{"formula": "V5Si", "sg": "Cmmm, orthorhombic", "xc": "PBEsol+DMFT", "calculated band gap Eg [eV]": 0.00}
{"formula": "YTi2Al6", "sg": "P6/mmm, hexagonal", "xc": "r²SCAN", "average volume per atom [Å^3/atom]": 17.5}
{"formula": "Mg3AsBr3", "sg": "Pm", "xc": "DD-RSH-CAM", "calculated minimum direct energy gap [eV]": 3.467}
{"formula": "2H-WSe2", "xc": "HSE06+D3(BJ)", "calculated band gap Eg [eV]": 1.47, "observed": "band gap 1.2 eV (2H)"}
{"formula": "ordered Mg0.2Cd0.8Se", "sg": "I-4m2, tetragonal", "xc": "r²SCAN", "D_calc [g/cc]": 5.095, "mean NN distance [Å]": 2.632, "unit-cell edge length a [Å]": 4.316, "cell length c [Å]": 30.40, "mean distance d_avg of the 4 nearest atoms from the Se site [Å]": 2.640}
{"formula": "MgYAu2Ga2", "sg": "P-3m1, trigonal", "xc": "PET-OMat-S (machine-learned potential)", "remark": "without LO-TO splitting", "highest phonon wavenumber at q = 0 (without LO–TO splitting) [cm-1]": 225}
{"formula": "LiGaSeS", "sg": "I2_12_12_1, orthorhombic", "xc": "GGA-PBEsol", "hole eff. mass (directional harmonic avg.) [m_0]": 0.511, "shear modulus (VRH average) [GPa]": 19.53, "VRH-averaged elastic modulus E [GPa]": 50.80, "highest zone-center phonon frequency of the computed cell [cm-1]": 371.9, "mixing energy relative to LiGaS2 and LiGaSe2 in the I-42d structure [meV/atom]": 3.858, "isotropic Poisson ratio (VRH)": 0.300}
{"formula": "ScGaAl2N4", "sg": "P3m1", "case": "at 6 GPa", "xc": "GGA-PBEsol", "remark": "without LO-TO splitting", "highest phonon wavenumber at q = 0 (without LO–TO splitting) [cm-1]": 785}
{"formula": "Cu3NbSe3Te", "sg": "R3m", "xc": "r2SCAN+D3(BJ)-ATM", "heat of formation [eV atom⁻¹]": -0.52}
{"formula": "Ge2N2O", "sg": "Cmc2_1, orthorhombic", "xc": "GGA-PBEsol", "average volume per atom [Å^3/atom]": 13.9, "observed": "volume 13.68 Å³/atom (diffraction)"}
{"formula": "Pb3CdSeTe3", "sg": "Amm2, orthorhombic", "xc": "HSE06", "calculated band gap Eg [eV]": 1.08}
{"formula": "ilmenite-type ZnSnO3", "sg": "R-3", "xc": "GGA-PBEsol", "heat of formation [eV atom⁻¹]": -1.61}